{"compound": "WRh2Zn", "space_group": "No. 139", "method": "r2SCAN", "formation enthalpy [eV atom⁻¹]": -0.25}
{"compound": "CsCl-type MgRh", "system": "(110)-oriented surface", "method": "RPA, on RPBE's structures", "CO adsorption energy (RPA) [eV]": -1.72}
{"compound": "CaCu5-type ThNi5", "method": "r2SCAN", "net magnetization [μB per atom]": 0.23}
{"compound": "DyMn6Sn6", "space_group": "No. 191", "method": "r2SCAN", "modulus of rigidity (G) [GPa]": 50, "Young's modulus E [GPa]": 119}
{"compound": "Na3TlAg2O6", "space_group": "No. 12", "system": "hydrogen interstitial", "method": "r2SCAN+rVV10, against HSE06's band edges", "depth ΔE of the deepest defect level from the closer of Ec and Ev [eV]": 0.71, "donor level below the CBM [eV]": 0.71, "defect formation energy of interstitial hydrogen in the +1 charge state for EF at the top of the valence band [eV]": -1.59}
{"compound": "Ti5NbC3", "space_group": "C2/m", "system": "no spin", "method": "r2SCAN", "modulus of rigidity (G) [GPa]": 79.4, "Young's modulus E [GPa]": 204}
{"compound": "Hf3Ir5B2", "space_group": "P4/mbm", "experiment": "volume = 14.25 Å³/atom (diffraction)", "method": "r2SCAN+rVV10", "V/N [Å³ per atom]": 14.3}
{"compound": "Ca8Y7Bi8InSe32", "space_group": "No. 12", "method": "HSEsol", "V/N [Å³ per atom]": 27.8}
{"compound": "Ag2CdGeTe3Se", "space_group": "No. 1", "method": "r2SCAN", "incompressibility [GPa]": 43}
{"compound": "Li4Cr2Ti3V3O16", "space_group": "No. 8", "method": "r2SCAN+U", "remark": "the magnetic order is undecided", "net magnetization [μB per atom]": 0.04}
{"compound": "PbMg8Cd15S24", "space_group": "No. 1", "method": "r2SCANh", "bandgap calculated with spin–orbit coupling (SOC) [eV]": 2.22, "ρ_calc [g/cc]": 4.01, "formation energy with respect to competing phases [meV/atom]": 23}
{"compound": "ZnBeGe2N4", "space_group": "No. 31", "method": "HSE06", "net magnetization [μB per atom]": 0.00}
{"compound": "In3AsO7", "space_group": "P21/m", "system": "(12-1) surface", "method": "r2SCAN", "surface energy γ [J m-2]": 1.00}
{"compound": "CoNi2", "space_group": "No. 71", "method": "r2SCAN", "remark": "63% if the elements aren't told apart", "fractional area of the dominant set of symmetry-equivalent faces on the Wulff polyhedron [%]": 33}
{"compound": "CuZnGaSe3", "space_group": "Cm", "system": "(112) surface", "method": "r2SCAN", "surface energy γ [J m-2]": 0.43}
{"compound": "FeNbS3", "space_group": "No. 11", "method": "r2SCAN+rVV10", "V/N [Å³ per atom]": 19.4}